Compound & Symmetry & System & Method & Remark & Result & expt. \\
\hline
Na$_3$WO$_4$Cl & P4/nmm & single point on the r2SCAN geometry & G0W0 and the Bethe-Salpeter equation, for the lowest exciton, which may be dark or indirect & - & theoretical optical energy gap 5.60 eV & - \\
KCu4AsS4 & P21 & - & PBE0 & - & cell volume per atom 20 Å^3/atom & volume = 19.65 Å³/atom (293 K, diffraction) \\
rock-salt NaCl & Fm-3m & on the r2SCAN structure & RPA & on PBEsol's orbitals, and not r²SCAN's & K$_0$ 27 GPa & bulk modulus = 25 GPa (rocksalt, adiabatic) \\
β-SeCl$_4$ & - & - & vdW-DF3-opt2 & - & lattice constant a 16.154 Å; cell parameter along the b axis 9.931 Å; c-axis lattice parameter 14.491 Å; β 116.74 degrees & - \\
α-Al$_2$O$_3$ & - & - & r2SCAN & - & static k value 10 & static permittivity = 9.8 (corundum, substrate ceramic) \\
rhodochrosite (MnCO3) & R-3c & - & PBE+D3 & D3 may have made this false & E$_f$ -1.5 eV atom⁻¹ & formation enthalpy = -213.9 kcal/mol (crystalline) \\
Cs$_2$CuCl$_4$ & Pnma & - & vdW-DF-cx & - & sound velocity, longitudinal 2.37 km/s; v$_T$ 1.18 km/s; Debye characteristic temperature 122 K & - \\
Sr$_2$Bi$_2$O$_5$ & Pnma & - & r2SCAN & - & cell volume per atom 19 Å^3/atom & - \\